DFT results

[r2SCAN+D3(BJ)] Mo1 S1 Se1 (P6̄m2), neutral molybdenum vacancy (next to 6 Se), 24-atom cell: calculated gap between filled and empty levels = 0.000 eV
[SevenNet-0 (machine-learned potential)] ordered Hf₀.₇₅Ti₀.₂₅Se₂ (C2/m), atomically thin sheet, 1 layer (remark: doubtful: it includes the strain energy of another functional's geometry): energy of formation = -1.29 eV per atom
[SevenNet-0 (machine-learned potential)] TiTaW2 (P-3m1): bulk modulus = 226 GPa
[PBEsol] Rh2O3(II)-type indium oxide(010) surface, 5.6 Å film: electron affinity = 5.64 eV [measured: In2O3 (Ia-3): electron affinity = 4.3 eV]
[WC] HfTiO4 (I-4m2), (100) surface, 7.8 Å film: ionization potential = 6.74 eV
[PBE] Ge3 Si1 Sn2(010) surface (Cm), 4.2 Å film, hydrogen-capped: ionization potential = 4.66 eV
[PET-MAD-S 1.6 (machine-learned potential)] zirconium carbosulfide MAX phase (P6₃/mmc), neutral carbon vacancy, 32-atom cell, from the pure elements: defect formation energy = 2.74 eV
[PBE+D3(BJ)] Mo4 S3 Se2 Te3 (P3m1): energy of formation = -0.61 eV per atom
[PBEsol] Ta4NbN5 (P-6m2), neutral Ta vacancy (site 1 of 2), 40-atom cell: mean outward shift of the defect site's first shell of neighbours = 0.073 Å, largest shift of a host atom = 0.151 Å
[PBEsol] Ru1 Si2 (Fm3̄m): density of states within about 0.4 eV of the Fermi level = 0.646 states/eV per atom
[LDA] In6P3As2Sb (P-4m2), neutral As-on-In antisite (site 1 of 3), 24-atom cell, from the pure elements (remark: doubtful: it includes the strain energy of another functional's geometry): defect formation energy = 1.82 eV
[PBEsol] Cu1 Ni1 Zn2(110) surface (Pmmm), 10.4 Å film: density of states within about 0.2 eV of the Fermi level = 0.435 states/eV per atom
[HSE06] SnGeTe2 (Cm), (010) surface, 4.3 Å film: ionization potential = 4.60 eV
[LDA] CdCl₂ (cadmium chloride) (P4̄m2), atomically thin sheet, 5 layers: hole mass (harmonic mean over directions) = 0.836 m_e
[rSCAN] C4 Ge1 Si3 Sn2 (Cm), neutral germanium-on-tin antisite defect (next to 3 C and 1 Ge), 30-atom cell: density of states within about 0.4 eV of the Fermi level = 0.130 states/eV per atom
[PBEsol] SiC (silicon carbide) (P6₃/mmc), (101̄0) surface, 9.9 Å film: surface energy = 3.34 J/m² [measured: SiC (phase not stated): mean surface energy = 2.8 J/m² (ceramic)]
[LDA] AsN (Cmc21), sheet, 3 layers: calculated smallest direct gap = 1.666 eV
[PBEsol] ZrN (zirconium nitride) (P6₃/mmc), under +1.5% of biaxial strain in the (0001) plane: lattice constant a = 3.213 Å, lattice constant c = 5.405 Å
[SCAN] rock-salt thallium iodide(001) surface, 14.2 Å film: electron affinity = 2.88 eV [measured: TlI (Cmcm): electron affinity = 3 eV]
[PBEsol] HfC (hafnium carbide), (001) slab, about 14 Å thick, with Nb for the outermost Hf: work function = 3.81 eV
[PBE] C2 Si1 Zr1 (P6₃mc) (remark: doubtful: it includes the strain energy of another functional's geometry): energy of formation = 0.00 eV per atom
[PBE] Sr2HfO4 (P42/ncm), neutral Hf-on-Sr antisite, 28-atom cell: calculated widest gap near the Fermi level = 3.009 eV, calculated gap between filled and empty levels = 0.317 eV
[r2SCAN+D3(BJ)] In2Ga3PAs4 (R3m) (remark: doubtful: it includes the strain energy of another functional's geometry): energy of formation = -0.39 eV per atom
[PBEsol] HgSe (mercury selenide), (110) slab, about 9 Å thick: ionization potential = 5.29 eV
[rev-vdW-DF2] Cd1 Mo1 O6 Te1 (P4̄2₁m), atomically thin sheet, 1 layer: ionization potential = 8.24 eV
[PBE] In2GaAl2P5 (Cm): bulk modulus = 71 GPa
[PBEsol] TiAl2 (Cmmm), (010) surface, 18.1 Å film: surface energy = 1.74 J/m²
[r2SCAN] ordered Zn₀.₇₅Cd₀.₂₅O (P4̄3m) (remark: doubtful: it includes the strain energy of another functional's geometry): energy of mixing from ZnO and CdO in the F-43m structure = 24.56 meV/atom
[r2SCAN] L12 TaCo3 (Pm-3m), neutral Ta vacancy, 32-atom cell: density of states within about 0.4 eV of the Fermi level = 0.617 states/eV per atom, spin polarisation near the Fermi level = -83.34 %, net spin moment of the cell = 19.53 μB, largest spin moment on one atom = 1.357 μB
[revPBE+D3(BJ)] ordered InSe₀.₅S₀.₅ (P3̄m1): lowest optical phonon at the zone centre (negative if imaginary) = 23.05 cm⁻¹
[HSE06] Pb2SSe (R-3m), (11-20) surface, 8.5 Å film: calculated band gap = 1.79 eV [measured: bulk PbS0.5Se0.5 (alloy, Fm-3m): band gap = 0.33 eV (300 K)]
[MACE-MPA-0 (machine-learned potential)] Ba1 Bi1 Sb5 Sr1 (P4/mmm): energy of formation = -0.42 eV per atom